{"formula": "Ca2AgAl7", "sg": "P4mm", "case": "neutral interstitial C atom, 40-atom simulation cell", "xc": "HSE12s", "density of states N(E) averaged over approximately E_F ± 0.4 eV [states/eV per atom]": 0.269}
{"formula": "Ba2MgAu4Si3", "sg": "P-4m2", "case": "As substituting for Si (4-fold site), 1 in 12", "xc": "HISS", "density of states N(E) averaged over approximately E_F ± 0.4 eV [states/eV per atom]": 0.327}
{"formula": "MgLa2CoC", "sg": "P4/mmm", "case": "Co-site Al, 1-in-6 replacement", "xc": "MACE-MPA-0 (machine-learned potential)", "ΔE_sub [eV]": 0.05}
{"formula": "Na6Np2O7N", "sg": "Cmmm", "case": "pair in the close arrangement", "xc": "r2SCAN", "cell spin magnetic moment [μ_B]": 6, "largest local magnetic moment (spin contribution) [μ_B]": 2.195}
{"formula": "Ru3Ir2NiAl2 (110) surface", "sg": "P4/mmm", "case": "film thickness 9.6 Å", "xc": "PBEsol", "density of states N(E) averaged over approximately E_F ± 0.2 eV [states/eV per atom]": 0.899}
{"formula": "SrMgAg (100) surface", "sg": "P4/nmm", "case": "film thickness 4.5 Å", "xc": "r²SCAN+SOC", "remark": "doubtful: it includes the strain energy of another functional's geometry", "surface energy γ [J m⁻²]": 0.61}
{"formula": "ZrSn2S3Se3", "sg": "P3m1", "case": "S-site As (site 3 of 3), 1-in-12 replacement", "xc": "r²SCAN-L", "remark": "doubtful: it includes the strain energy of another functional's geometry", "ΔE_sub [eV]": 1.86}
{"formula": "Y4PtGa3", "sg": "P1", "case": "neutral Pt interstitial, 32-atom cell", "xc": "r2SCAN", "density of states N(E) averaged over approximately E_F ± 0.4 eV [states/eV per atom]": 0.689}
{"formula": "RaSrCdSb2", "sg": "Cmc2_1", "xc": "r2SCAN", "harmonic average of the effective mass of holes over crystal directions [mₑ]": 0.266}
{"formula": "TiTa2Mo6", "sg": "P-31m", "case": "Mo-site Mn, 1-in-18 replacement", "xc": "r²SCAN+rVV10", "density of states N(E) averaged over approximately E_F ± 0.4 eV [states/eV per atom]": 0.641}
{"formula": "YVGe (100) surface", "sg": "P4/nmm", "case": "film thickness 9.6 Å", "xc": "PBEsol+DMFT", "maximum long-time d-shell magnetic moment in the paramagnetic phase [μ_B]": 0.906, "maximum instantaneous local moment of a d shell [μ_B]": 2.204, "quasiparticle mass renormalisation": 1.323}
{"formula": "Ti2Ir2CoCuAl2", "sg": "P-4m2", "case": "neutral Co on the Ir site (site 1 of 2), 32-atom simulation cell", "xc": "PBEsol", "density of states N(E) averaged over approximately E_F ± 0.4 eV [states/eV per atom]": 0.578, "electron spin polarization in an energy window around E_F [%]": 16.25, "cell spin magnetic moment [μ_B]": 5.047, "largest local magnetic moment (spin contribution) [μ_B]": 1.006}
{"formula": "La2CuAl3", "sg": "P6_3/mmc", "case": "neutral Cu vacancy, 36-atom simulation cell", "xc": "SG4", "density of states N(E) averaged over approximately E_F ± 0.4 eV [states/eV per atom]": 0.591}
{"formula": "Hf2Si", "sg": "I4/mcm", "case": "Si-site Sn, 1-in-8 replacement", "xc": "PBEsol", "density of states N(E) averaged over approximately E_F ± 0.4 eV [states/eV per atom]": 0.470}
{"formula": "Ba2Nb5O9", "sg": "P4/mmm", "case": "Ba-site La, 1-in-4 replacement", "xc": "LDA", "density of states N(E) averaged over approximately E_F ± 0.4 eV [states/eV per atom]": 0.273}
{"formula": "Fe2NiTe2", "case": "Ga substituting for Fe in a sheet, 1 in 8", "xc": "PBEsol", "ΔE_sub [eV]": 0.31}
{"formula": "MnFe5Ni4 (110) surface", "sg": "P4mm", "case": "film thickness 6.9 Å", "xc": "SOGGA", "largest local magnetic moment (spin contribution) [μ_B]": 3.796}
{"formula": "Ga4N2PAs", "sg": "Pm", "case": "neutral Ga on the As site, 32-atom simulation cell", "xc": "BEEF-vdW", "density of states N(E) averaged over approximately E_F ± 0.4 eV [states/eV per atom]": 0.105}
{"formula": "Sc4Pt2CuZn", "case": "(11-20) slab, ~9 Å thick ({110} of the parent cubic lattice), outermost Cu replaced by Fe", "xc": "HSE12s", "vacuum work function [eV]": 3.65}
{"formula": "HfTi2VO8 (010) surface", "sg": "Immm", "case": "film thickness 9.8 Å", "xc": "PBEsol", "surface energy γ [J m⁻²]": 0.58}
{"formula": "CrNiGe", "sg": "Cmcm", "case": "neutral interstitial O atom, pure-element reservoirs, 24-atom supercell", "xc": "PBEsol", "ΔE_f [eV]": 0.18}
{"formula": "InSnSb", "sg": "R3m", "xc": "PBEsol", "elastic stiffness c33 [GPa]": 64.90, "elastic stiffness c44 [GPa]": 26.06, "ν_H": 0.299, "polycrystalline longitudinal elastic wave velocity v_l [km/s]": 3.077, "polycrystalline shear wave velocity [km/s]": 1.647, "Debye temperature from elastic constants [K]": 178.8}
{"formula": "UO2F2", "case": "sheet", "xc": "PBEsol", "ionization potential (IP) [eV]": 8.82}
{"formula": "RbNaTeBr6", "sg": "P312", "xc": "HSE06", "calculated direct gap E_g,dir [eV]": 3.391}
{"formula": "CoSn", "sg": "Pm-3m", "measured": "CoSn (P6/mmm): band gap = 0 eV (metallic, no gap)", "xc": "LDA", "calculated electronic band gap [eV]": 0.00}
{"formula": "V5Al", "sg": "Cmmm", "xc": "HSE06", "remark": "doubtful: it includes the strain energy of another functional's geometry", "formation enthalpy [eV/atom]": -0.17}
{"formula": "TaIr2Cu", "sg": "P4/mmm", "xc": "r2SCAN", "a-axis length [angstrom]": 3.999, "lattice constant c [angstrom]": 3.588}
{"formula": "VOF (100) surface", "sg": "P4_12_12", "case": "film thickness 9.2 Å", "xc": "PBEsol", "vacuum work function [eV]": 4.82}
{"formula": "La3In2Ga (10-10) surface", "sg": "P-3m1", "case": "film thickness 4.7 Å", "xc": "TM", "calculated electronic band gap [eV]": 0.00}
{"formula": "Al5GaAsP5", "sg": "R3", "xc": "PBEsol", "volume per atom [Å3/atom]": 20.8}
{"formula": "Mg3Ir2PdIn3", "sg": "P-62m", "case": "(10-10) surface, 19.9 Å film", "xc": "PET-OMat-S (machine-learned potential)", "surface energy γ [J m⁻²]": 1.09}
{"formula": "TiSi2O6", "sg": "Cc", "xc": "PBEsol", "electron effective mass [mₑ]": 5.71}